Calculated properties

CsRbHfF6 (cesium rubidium hafnium fluoride) (space group No. 156)
functional: GW (G0W0@PBE)
computed band gap: 10.72 eV

C15 Zn2Zr, at 7.5 GPa
functional: LDA
computed band gap: 0.00 eV
experimental value: Zn2Zr (Fd-3m) at ambient pressure: band gap 0 eV (a metal, no gap)

aluminum nitride (AlN), on the lattice of NbN
functional: PBE
computed band gap: 2.01 eV
experimental value: unstrained AlN (wurtzite, P63mc): band gap 6.1 eV (0 K)

HfSi2N4 (space group R3m), -1% biaxial strain in the (11-20) plane
functional: PBE
computed band gap: 2.42 eV

Y2GaAlN4 (space group P2/m), on the lattice of Y2ScAlN4
functional: r2SCAN
computed band gap: 1.59 eV

Ga4SSe3 (space group No. 160), +1.6% biaxial strain in the (0001) plane
functional: GW (G0W0@PBE)
computed band gap: 1.39 eV

LiCuCl2 (lithium copper chloride) (space group No. 166)
functional: PBE+D3
computed band gap: 1.51 eV

LiP2Se6V (space group No. 5)
functional: rSCAN
computed band gap: 0.16 eV

manganese phosphorus trisulfide (MnPS3) (space group No. 12)
functional: TASK
computed band gap: 2.36 eV
experimental value: band gap 2.94 eV (layered MPS3 structure, 5 K, optical)

GeSi (space group No. 187), at 2 GPa
functional: SCAN
computed band gap: 0.24 eV
experimental value: Si0.5Ge0.5 (alloy, amorphous): optical gap 1.43 eV (film, hydrogenated a-Si,Ge:H, about 50 at.% Ge, magnetron sputtered, Tauc plot)

GeHf5N8 (space group No. 6)
functional: PW91
computed band gap: 1.39 eV

Pb2TiSnO6 (lead titanium tin oxide) (space group No. 107), +1.6% biaxial strain in the (001) plane
functional: HSEsol
computed band gap: 3.44 eV